Simulation summary

Formula, Symmetry, System, Theory, Volume [Å³ per atom], measured
trigonal Ce1 I1 K1 O6, #149, -, r2SCAN+rVV10, 17.0, -
BaSrCd2S4, Pmc21, -, DFT (r2SCAN), 25.8, -
Cs5Hg6Sn5F29, P2/m, -, DFT (r2SCAN), 19.5, -
orthorhombic Au1 Pd3 Sc1, #65, -, DFT (PBEsol), 15.6, -
RbScBrCl2, Cmcm, -, r2SCAN+rVV10, 27.7, -
rhombohedral Ca7 Ni2 Si1, #166, -, DFT (r2SCAN), 32.9, -
orthorhombic Mg1 P1 Rb1 Se4, #23, -, r2SCAN+rVV10, 30.9, -
orthorhombic Al1 Au1 Sr1, #62, -, DFT (r2SCAN), 23.6, -
cubic Au1 O1 Ti3, #221, -, r2SCAN+rVV10, 13.8, -
monoclinic As2 Ba2 Cd2 Sb1, #12, -, r2SCAN+rVV10, 30.3, -
monoclinic Ag3 Br4 Cl1 S1, #8, spin polarisation off, r2SCAN+rVV10, 26.1, -
LiHCl2, Pnnm, -, DFT (r2SCAN), 16.6, -
InI, Pm-3m, no spin, r2SCAN+rVV10, 36.0, InI (Cmcm): volume = 37.35 Å³/atom (diffraction)
CuSbF6, R-3, -, DFT (r2SCAN), 14.9, -
trigonal Ge1 Se2 Zn1, #156, -, r2SCAN+rVV10, 23.1, -
orthorhombic Ca1 Na1 P1, #62, -, DFT (PBEsol), 22.3, -
tetragonal Li1 O2 Ti1, #141, -, DFT (r2SCAN), 8.6, -
triclinic Se11 Ta2 Tl4, #2, -, r2SCAN+rVV10, 28.1, volume = 28.08 Å³/atom (diffraction)
monoclinic Cr1 Cu2 In1 S4, #6, -, DFT (r2SCAN), 17.8, -
rhombohedral Ba2 Fe1 O6 Ta1, #166, -, DFT (r2SCAN), 13.4, -
K2CdZnSb2, Pmma, -, r2SCAN+rVV10, 32.1, -
orthorhombic Al1 Sr1 Zn4, #65, -, DFT (PBEsol), 18.1, -
orthorhombic Au1 H2 Li1 O2, #49, -, r2SCAN+D4, 10.8, -
BiMgO(BO3), Pnma, -, r2SCAN+rVV10, 11.2, -